Crystal  Space group  Case  Functional  Remark  Result  measured
In$_2$GaAlP$_4$  P3m1, no. 156  -  GFN1-xTB (tight binding)  -  atomic volume 24.0 Å³/atom  -
β-TaRu  -  -  r2SCAN+SOC  doubtful: the cell is unstable against strain in DFT  elastic constant C$_{11}$ 112.6 GPa; elastic constant C$_{12}$ 347.1 GPa; elastic constant C$_{44}$ 90.28 GPa  -
NbRuCN  P3m1, no. 156  -  MACE-MPA-0 (machine-learned potential)  -  elastic constant C$_{11}$ 199.4 GPa; elastic constant C$_{12}$ 94.04 GPa; elastic constant C$_{13}$ 88.80 GPa; elastic constant C$_{33}$ 257.9 GPa; elastic constant C$_{44}$ -113.7 GPa  -
Ta$_2$O$_5$  Cmmm, no. 65  +3% uniaxial strain along [100]  GGA-PBE  without LO-TO splitting  highest Γ-point phonon frequency 825 cm^-1  -
TiSiO$_4$  P2, no. 3  -  r²SCAN  doubtful  hole conductivity effective mass (directional harmonic mean) 2.247 m0  -
Ga$_2$GeSiO$_7$  Cm, no. 8  -  MACE-MPA-0 (machine-learned potential)  -  atomic volume 11.4 Å³/atom  -
ordered Ge$_{2.5}$Sn$_{0.5}$N$_4$  I-4, no. 82  -  LDA  doubtful  hole conductivity effective mass (directional harmonic mean) 1.512 m0  -
La$_2$FeAlO$_6$  I4/m, no. 87  -1.5% biaxial strain in the (110) plane  GGA-PBE  doubtful: the cells may be in different spin or electronic states, so their differences needn't come from the stated change  density 6.834 g/cm3; mean nearest-neighbor separation 2.024 Å; shortest Fe–neighbor distance in the first coordination shell 1.924 Å; first-shell Fe bond distance (max.) 1.960 Å; lattice strain perpendicular to the (110) planes 0.018 %  -
MnFePtCo  Pmmm, no. 47  -  WC  -  calculated band gap 0.00 eV  -
hcp Li  P63/mmc  +5.4% shear strain between [11-20] and [1-100]  MEAM (force field)  -  energy difference ΔE with respect to the unstrained lattice 0.842 meV/atom; τ$_{shear}$ 0.233 GPa  -
NaNbO$_3$  R3m, no. 160  -  GW (G0W0@PBE)  -  calculated band gap 3.71 eV  NaNbO3 (Pbcm): band gap = 3.48 eV
Cu2O  Pn-3m  +2% uniaxial strain along [111]  GW (G0W0@PBE)  -  calculated band gap 1.00 eV  unstrained Cu2O (Pn-3m): band gap = 2.0 eV (bulk)
TiSiC$_2$  P6$_3$mc, no. 186  -3% biaxial strain in the (0001) plane, other dimensions held  GGA-PBE  -  hole conductivity effective mass (directional harmonic mean) 0.390 m0; energy difference ΔE with respect to the unstrained lattice 32.06 meV/atom; average in-plane normal stress (+ tensile, − compressive) -15.11 GPa  -
CdSnSi$_2$O$_7$  C2, no. 5  -  PBE0  -  calculated min. direct gap 5.281 eV  -
3C-SiC  F-43m  -  GGA-PBE  doubtful: it includes the strain energy of another functional's geometry  energy difference ΔE with respect to the P63mc phase 0.52 meV/atom  -
Mg$_3$InGaO$_6$  R3m, no. 160  -  GGA-PBEsol  -  electron effective mass m* 0.29 m0  -
ferroelectric orthorhombic ZrO$_2$  -  +2.4% uniaxial strain along [100]  MACE-MPA-0 (machine-learned potential)  -  atomic volume 12.0 Å³/atom  unstrained ZrO2 (Pca21): volume = 11.28 Å³/atom (diffraction)
PdNi$_3$Sn$_4$  Pm, no. 6  +2% biaxial strain in the (100) plane  LDA  -  calculated band gap 0.00 eV  -
HfZrTi$_2$O$_8$  I-4m2, no. 119  -  GGA-PBE  doubtful: it includes the strain energy of another functional's geometry  formation energy from the elements -3.19 eV/atom  -
CaHfCu$_{10}$  P6/mmm, no. 191  -  GGA-PBEsol  -  atomic volume 13.8 Å³/atom  -
Fe4Co3Pd  P4/mmm  -  GGA-PBEsol  doubtful: it includes the strain energy of another functional's geometry  formation energy from the elements 0.04 eV/atom  -
ordered Ge$_{0.5}$Si$_{2.5}$N$_4$  Pm, no. 6  +1.5% biaxial strain in the (001) plane  GFN1-xTB (tight binding)  -  electron effective mass m* 0.96 m0  -
wurtzite AlSb  -  -  HSE06@PBE  -  calculated band gap 1.51 eV  AlSb (phase not stated): band gap = 1.65 eV (77 K, indirect)
ZrSi  Cmmm, no. 65  -  GGA-PBE  -  electronic density of states near the Fermi level (within about 0.2 eV) 0.475 states/eV per atom; mean magnitude of the group velocity on the Fermi surface 4.308 10⁵ m/s  -
TmFeBC  P41  -  GGA-PBE  -  formation energy from the elements -0.27 eV/atom  -
ordered Si$_{0.5}$Ge$_{0.5}$O$_2$  P1, no. 1  at 2 GPa  r²SCAN  -  atomic volume 16.0 Å³/atom  -
ordered Cd$_{0.5}$Zn$_{0.5}$O  P-4m2, no. 115  +0.75% uniaxial strain along [100]  GGA-PBE  -  calculated band gap 0.00 eV  -
CsKGe$_2$Cl$_6$  P4/mmm, no. 123  on the lattice of CsRbGe2Cl6  GGA-PBE  -  hole conductivity effective mass (directional harmonic mean) 0.067 m0  -
Ta2Br  C2/m  -  PET-MAD-S 1.6 (machine-learned potential)  -  formation energy from the elements 0.04 eV/atom  -
LiBiF$_6$  R-3, no. 148  -  WC  -  formation energy from the elements -2.17 eV/atom  -
Sn$_2$CGe  Pm, no. 6  at 6 GPa  PW91  doubtful  electronic density of states near the Fermi level (within about 0.2 eV) 0.374 states/eV per atom  -
HfNb3WC5  R3m  -  GGA-PBEsol  -  a 3.153 Å; c-axis length 38.51 Å; density 10.53 g/cm3; mean nearest-neighbor separation 2.213 Å  -